First-principles data

[r²SCAN] CdNi2GeO5 [P4/nmm]: magnetic moment = 0.0 μB/atom
[HSE06] BaMnS3 [P6_3/mmc], magnetic ordering: ferromagnetic: magnetic moment = 0.6 μB/atom
[PBEsol] ZnFeO2 [P4/mmm], on the lattice of CdFeO2: magnetic moment = 0.8 μB/atom
[RPBE] Mo3FeN4 [P2/m], +3% [010] uniaxial strain: magnetic moment = 0.3 μB/atom
[SCAN] Bi2FeAlO6 [R3], shear strain of +4.5% between the [1-100] and [0001] directions: magnetic moment = 0.5 μB/atom
[PBE] La2ScRuO6 [Fm-3m]: magnetic moment = 0.1 μB/atom
[PBE+U] LiFeNO4 [P212121]: magnetic moment = 0.0 μB/atom
[r²SCAN] NiCu [Pm-3m]: magnetic moment = 0.1 μB/atom
[PBE] MnFeNi6 [P4/mmm], +1% biaxial strain parallel to (001): magnetic moment = 1.2 μB/atom
[PBE] L10 NiPt [P4/mmm], magnetic ordering: ferromagnetic: magnetic moment = 0.5 μB/atom [experimental value: Ni0.5Pt0.5 (alloy, Fm-3m): saturation moment per atom = 0.22 μB (average moment per atom)]
[PBEsol] Cu6MnO8 [R-3m]: magnetic moment = 0.2 μB/atom
[PBEsol] SrMnSbF [P4/nmm], -3% [001] uniaxial strain: magnetic moment = 0.0 μB/atom
[LDA] Mn2FeNi3 [Cmmm] (remark: doubtful): magnetic moment = 0.6 μB/atom
[PBEsol] Fe4CoPdNi2 [Amm2], under biaxial strain of +4.5% in the (001) plane, other dimensions fixed: magnetic moment = 1.8 μB/atom
[vdW-DF] Ru4CoPtNi2 [P4/mmm]: magnetic moment = 0.3 μB/atom
[PBEsol] L11 PtCo: magnetic moment = 1.0 μB/atom [experimental value: PtCo (P4/mmm): saturation moment per atom = 1.2 μB (magnetization)]
[PBE] TiMnRh6 [P6_3/mmc]: magnetic moment = 0.0 μB/atom
[LDA] dwornikite (H2NiSO5), +2% strain along the [001] axis, no transverse cell relaxation: magnetic moment = 0.2 μB/atom
[PBEsol] Co2Pt3Al5 [Cmmm], keeping the Co2Ni3Al5 lattice: magnetic moment = 0.0 μB/atom
[PBE] Hf2CoNi3Si4 [C222]: magnetic moment = 0.1 μB/atom
[PBE+U] V2Bi2Al2O9 [Pbam]: magnetic moment = 0.0 μB/atom
[PBE] CoPd [P-6m2], +1.5% uniaxial strain along [0001]: magnetic moment = 1.1 μB/atom [experimental value: unstrained CoPd (Fm-3m): saturation moment per atom = 1.16 μB (extrapolated to 0 K and infinite field, magnetic induction)]
[PBEsol] wolframite NiWO4, -2% biaxial strain parallel to (100): magnetic moment = 0.3 μB/atom
[PBE] NiAs-type CrTe: magnetic moment = 2.0 μB/atom [experimental value: saturation moment per atom = 1.23 μB (B8_1 (NiAs type), given as 2S)]